{"compound": "chalcopyrite silver gallium selenide", "space_group": "I-42d", "method": "r²SCAN", "orientation-averaged linear CTE (1000 K) [10⁻⁶/K]": 7.5, "orientation-averaged linear CTE (1300 K) [10⁻⁶/K]": 7.5}
{"compound": "cubic magnesium nitride (Mg3N2)", "space_group": "Ia-3", "method": "r²SCAN", "orientation-averaged linear CTE (1000 K) [10⁻⁶/K]": 11.6, "orientation-averaged linear CTE (1300 K) [10⁻⁶/K]": 11.7}
{"compound": "ScGe", "space_group": "Cmcm", "method": "r²SCAN", "orientation-averaged linear CTE (1000 K) [10⁻⁶/K]": 12.4}
{"compound": "calcite-type ScBO3", "space_group": "R-3c", "experiment": "linear thermal expansion coefficient 9.72 10⁻⁶/K (calcite type, along c, 298 K)", "method": "r²SCAN", "orientation-averaged linear CTE (100 K) [10⁻⁶/K]": 1.3, "orientation-averaged linear CTE (200 K) [10⁻⁶/K]": 3.8, "orientation-averaged linear CTE (300 K) [10⁻⁶/K]": 5.1, "orientation-averaged linear CTE (400 K) [10⁻⁶/K]": 5.8, "orientation-averaged linear CTE (500 K) [10⁻⁶/K]": 6.3, "orientation-averaged linear CTE (700 K) [10⁻⁶/K]": 6.7}
{"compound": "cubic In7AlP8", "space_group": "F-43m", "method": "r²SCAN+rVV10", "orientation-averaged linear CTE (1000 K) [10⁻⁶/K]": 5.3, "orientation-averaged linear CTE (1300 K) [10⁻⁶/K]": 5.3}
{"compound": "tetragonal SrPdSn3", "space_group": "I4mm", "method": "r²SCAN", "orientation-averaged linear CTE (100 K) [10⁻⁶/K]": 12.0, "orientation-averaged linear CTE (200 K) [10⁻⁶/K]": 14.2, "orientation-averaged linear CTE (300 K) [10⁻⁶/K]": 14.7, "orientation-averaged linear CTE (400 K) [10⁻⁶/K]": 14.9, "orientation-averaged linear CTE (500 K) [10⁻⁶/K]": 15.1, "orientation-averaged linear CTE (700 K) [10⁻⁶/K]": 15.2}
{"compound": "hexagonal yttrium heptatantalate (YTa7O19)", "space_group": "P-6c2", "method": "r²SCAN", "orientation-averaged linear CTE (1000 K) [10⁻⁶/K]": 7.3, "orientation-averaged linear CTE (1300 K) [10⁻⁶/K]": 7.4}
{"compound": "rhombohedral Zr2Al4C5", "space_group": "R-3m", "method": "r²SCAN", "orientation-averaged linear CTE (1000 K) [10⁻⁶/K]": 8.1, "orientation-averaged linear CTE (1300 K) [10⁻⁶/K]": 8.2}
{"compound": "tetragonal ZrTiN2", "space_group": "P4/mmm", "method": "r²SCAN", "orientation-averaged linear CTE (1000 K) [10⁻⁶/K]": 10.1, "orientation-averaged linear CTE (1300 K) [10⁻⁶/K]": 10.3}
{"compound": "cubic Ga3AlP4", "space_group": "P-43m", "method": "r²SCAN", "orientation-averaged linear CTE (1000 K) [10⁻⁶/K]": 6.0, "orientation-averaged linear CTE (1300 K) [10⁻⁶/K]": 6.1}
{"compound": "TaW3", "space_group": "Immm", "method": "r²SCAN", "orientation-averaged linear CTE (100 K) [10⁻⁶/K]": 3.0, "orientation-averaged linear CTE (200 K) [10⁻⁶/K]": 4.2, "orientation-averaged linear CTE (300 K) [10⁻⁶/K]": 4.5, "orientation-averaged linear CTE (400 K) [10⁻⁶/K]": 4.6, "orientation-averaged linear CTE (500 K) [10⁻⁶/K]": 4.6, "orientation-averaged linear CTE (700 K) [10⁻⁶/K]": 4.7}
{"compound": "CuAu-type InGaP2", "method": "r²SCAN", "orientation-averaged linear CTE (100 K) [10⁻⁶/K]": 1.5, "orientation-averaged linear CTE (200 K) [10⁻⁶/K]": 4.2, "orientation-averaged linear CTE (300 K) [10⁻⁶/K]": 5.3, "orientation-averaged linear CTE (400 K) [10⁻⁶/K]": 5.7, "orientation-averaged linear CTE (500 K) [10⁻⁶/K]": 5.9, "orientation-averaged linear CTE (700 K) [10⁻⁶/K]": 6.1}
{"compound": "M-yttrium tantalate", "experiment": "linear thermal expansion coefficient 10 10⁻⁶/K (polycrystal, 298 to 1673 K, push-rod dilatometry)", "method": "r²SCAN", "orientation-averaged linear CTE (100 K) [10⁻⁶/K]": 3.8, "orientation-averaged linear CTE (200 K) [10⁻⁶/K]": 6.6, "orientation-averaged linear CTE (300 K) [10⁻⁶/K]": 7.9, "orientation-averaged linear CTE (400 K) [10⁻⁶/K]": 8.6, "orientation-averaged linear CTE (500 K) [10⁻⁶/K]": 8.9, "orientation-averaged linear CTE (700 K) [10⁻⁶/K]": 9.3}
{"compound": "tetragonal CuCd2GaTe4", "space_group": "I-42m", "method": "r²SCAN+rVV10", "orientation-averaged linear CTE (1000 K) [10⁻⁶/K]": 8.0, "orientation-averaged linear CTE (1300 K) [10⁻⁶/K]": 8.1}
{"compound": "double perovskite barium nickel tungstate", "method": "r²SCAN+U", "orientation-averaged linear CTE (100 K) [10⁻⁶/K]": 5.9, "orientation-averaged linear CTE (200 K) [10⁻⁶/K]": 9.0, "orientation-averaged linear CTE (300 K) [10⁻⁶/K]": 10.3, "orientation-averaged linear CTE (400 K) [10⁻⁶/K]": 11.0, "orientation-averaged linear CTE (500 K) [10⁻⁶/K]": 11.4, "orientation-averaged linear CTE (700 K) [10⁻⁶/K]": 11.7}
{"compound": "Al5C3N", "space_group": "P63mc", "method": "r²SCAN", "orientation-averaged linear CTE (200 K) [10⁻⁶/K]": 3.3, "orientation-averaged linear CTE (300 K) [10⁻⁶/K]": 5.1, "orientation-averaged linear CTE (400 K) [10⁻⁶/K]": 6.1, "orientation-averaged linear CTE (500 K) [10⁻⁶/K]": 6.7, "orientation-averaged linear CTE (700 K) [10⁻⁶/K]": 7.3, "orientation-averaged linear CTE (1000 K) [10⁻⁶/K]": 7.7}